* ordered In₀.₅Al₀.₅Se in C2/c, monoclinic: r2SCAN hole mass (harmonic mean over directions) 0.477 m_e, shear modulus (Hill average) 11.41 GPa, Young's modulus (Hill average) 28.75 GPa, Poisson's ratio (Hill average) 0.260, longitudinal speed of sound in a polycrystal 2.781 km/s
* Zr₂YN₃ in I4/mmm, tetragonal, biaxial ε_∥ = -0.5%, (001) plane: PBEsol lowest optical phonon at the zone centre (negative if imaginary) 177.7 cm⁻¹
* CdPbSe₂ in Pmc2₁, orthorhombic: PET-OMAD-S (machine-learned potential) volume 32 Å³ per atom
* VCo3Zn2 in P4/mmm: HSE06 (remark: without LO-TO splitting) highest zone-center phonon 297 cm⁻¹
* ScLaO₃ in R3c, rhombohedral: PET-OMAD-S (machine-learned potential) (remark: doubtful) volume 13 Å³ per atom; vs experimental value: ScLaO3 (Pnma): volume = 13.31 Å³/atom (diffraction)
* ZrLi₂KCsSe₄ in P2, monoclinic, -2% uniaxial strain parallel to [100]: PBEsol volume 29 Å³ per atom
* FePtO3 in R-3: PBEsol+SOC (remark: not the ground state) magnetic moment 0.0 μB per atom
* La4Ni3PtZn2 in Cm: PET-OMat-S (machine-learned potential) bulk modulus 74 GPa
* Fe₂Y₂CSi₂ in C2/m, monoclinic: r2SCAN lowest optical phonon at the zone centre (negative if imaginary) 148.2 cm⁻¹
* InTlNa₂Br₄ in P2/m, monoclinic, +3% [100] uniaxial strain, lateral dimensions fixed: HSE06+BSE refractive index at 589 nm with excitons 2.289
* TaCa₂NO₃ in Cmcm, orthorhombic, fixed Sr₂TaNO₃ cell: evGW0@PBEsol calculated smallest direct gap 2.068 eV
* Au₃LaB in Pm3̄m, cubic: HSE06 calculated band gap 0.0 eV
* Ge₃Si₁₁ in R3m, rhombohedral, +1.6% uniaxial strain parallel to [11̄00]: HSE06 lowest optical phonon at the zone centre (negative if imaginary) 55.92 cm⁻¹
* InCuAuZr in F4̄3m, cubic: PBEsol density of states within about 0.2 eV of the Fermi level 0.360 states/eV per atom, mean Fermi velocity 6.445 10⁵ m/s, shear modulus (Hill average) 35.60 GPa, Young's modulus (Hill average) 98.34 GPa, elastic constant C11 157.1 GPa, elastic constant C12 128.6 GPa
* TaLuGe₄ in Amm2, orthorhombic: PBEsol (remark: doubtful: it relaxed to a cell whose proportions differ from the given one's by over 8%) bulk modulus 111 GPa
* Ni₂BaSi in R3̄m, rhombohedral: HSE06 lowest optical phonon at the zone centre (negative if imaginary) 53.52 cm⁻¹